Simulation summary

According to SevenNet-l3i5 (machine-learned potential), NbMnCoIn (F-43m) has a K0 of 144 GPa.

According to DFT (PBEsol), SrAg4CaO4 (C2) (remark: doubtful: it relaxed to a cell whose proportions differ from the given one's by over 8%) has a calculated E_gap of 1.41 eV.

According to DFT (r2SCAN), HfNb2TiO8 (Pm) (pressure: 2 GPa) has a V/N of 11.6 Å³ per atom.

According to DFT (PBEsol), SnReTe4 (P2/m) has a calculated E_gap of 0.00 eV.

According to DFT (PBEsol), TaGe2 (P6222) (ε_[0001] = -0.5%, uniaxial) has a V/N of 15.8 Å³ per atom. As measured, unstrained TaGe2 (P6222) has a volume of 15.79 Å³/atom (diffraction).

At the DFT (PBEsol) level, MgCuZnO3 (P3m1) shows a K0 of 137 GPa.

According to DFT (PBE), Rh4Ti3Al (Im-3m) has a formation enthalpy of -0.79 eV/atom.

At the DFT (PBEsol) level, CoCd2 (Fddd) shows a V/N of 17.0 Å³ per atom.

According to DFT (PBEsol), a sheet of GeBi2Te4 (-0.5% biaxial strain in its plane) (remark: without LO-TO splitting) has a highest-frequency Γ mode without LO–TO splitting of 184 cm⁻¹.

At the HSEsol level, La4MnOS6 (P63mc) (remark: not the ground state) shows a highest spin moment of any atom of 4.295 μB.

At the PET-OMat-S (machine-learned potential) level, monoclinic ZrO2 (P21/c) (+1% biaxial strain in the (001) plane) shows a V/N of 12.2 Å³ per atom. When unstrained ZrO2 (P21/c) is measured, the volume is 11.73 Å³/atom (298 K, diffraction).

According to DFT (PBE), Hf3Mn8Al (R3m) has a highest spin moment of any atom of 1.330 μB.